Simulation summary

* Hf<sub>3</sub>Ba<sub>4</sub>PoO<sub>12</sub> (R-3): HSE06 volume 15.1 Å³/atom
* NiSbAs (Cc): r2SCAN volume 20.4 Å³/atom
* InNaFr<sub>2</sub>I<sub>6</sub> (Fm-3m): r²SCAN+rVV10 volume 43.1 Å³/atom
* BePt<sub>2</sub>Li (R-3m): r2SCAN volume 13.1 Å³/atom
* Na<sub>2</sub>O<sub>2</sub> (sodium peroxide) (R-3): r²SCAN+rVV10 volume 14.9 Å³/atom; vs lab value: Na2O2 (P-62m): volume = 12.48 Å³/atom (diffraction)
* TiHfSr<sub>2</sub>N<sub>4</sub> (P4mm): r2SCAN volume 15.6 Å³/atom
* SrZnO<sub>2</sub> (strontium zinc oxide) (P3<sub>1</sub>21): r2SCAN volume 15.2 Å³/atom; vs lab value: SrZnO2 (Pnma): volume = 13.90 Å³/atom (diffraction)
* K<sub>2</sub>GeAs<sub>2</sub> (P-4m2): r²SCAN+rVV10 volume 27.2 Å³/atom; vs lab value: K2GeAs2 (Ibam): volume = 30.58 Å³/atom (diffraction)
* Na<sub>2</sub>H<sub>2</sub>O (R3m): r2SCAN volume 14.6 Å³/atom
* Nb<sub>6</sub>K<sub>7</sub>SbO<sub>21</sub> (Cm), no spin: r2SCAN volume 12.8 Å³/atom
* Rh<sub>2</sub>Ca<sub>2</sub>H<sub>5</sub> (P4/mmm): r2SCAN volume 10.3 Å³/atom
* VCs<sub>3</sub>Se<sub>4</sub> (I-43m): r²SCAN+rVV10 volume 38.3 Å³/atom
* Zn<sub>5</sub>K<sub>2</sub>Sb<sub>4</sub> (I-42m): r2SCAN volume 25.8 Å³/atom
* GaCsAs (P-6m2): r2SCAN volume 33.0 Å³/atom
* BaAuTlPb2 (I4mm): r2SCAN volume 31.2 Å³/atom
* Rb<sub>2</sub>ZrO<sub>3</sub> (rubidium zirconate) (Cmcm): r2SCAN volume 19.6 Å³/atom
* Zn<sub>5</sub>Y (P6/mmm): r²SCAN+rVV10 volume 16.3 Å³/atom; vs lab value: volume = 17.00 Å³/atom (diffraction)
* Rb<sub>2</sub>U<sub>2</sub>O<sub>7</sub> (rubidium diuranate) (P2<sub>1</sub>/c): r2SCAN volume 17.9 Å³/atom; vs lab value: volume = 17.53 Å³/atom (diffraction)
* Mo<sub>2</sub>WTe<sub>6</sub> (R3m): HSE06+D3 volume 23.0 Å³/atom
* MgTl<sub>2</sub>F<sub>4</sub> (I4/mmm): r2SCAN volume 16.3 Å³/atom
* SnIr<sub>2</sub>Mg (Fm-3m): r2SCAN volume 15.7 Å³/atom
* Rb<sub>2</sub>SnF<sub>6</sub> (rubidium hexafluorostannate) (P-3m1): r2SCAN volume 16.8 Å³/atom
* VCaLiO<sub>4</sub> (Imma): r2SCAN volume 12.1 Å³/atom
* ZrBa<sub>2</sub>O<sub>3</sub>F<sub>2</sub> (I-4m2): r²SCAN+rVV10 volume 16.9 Å³/atom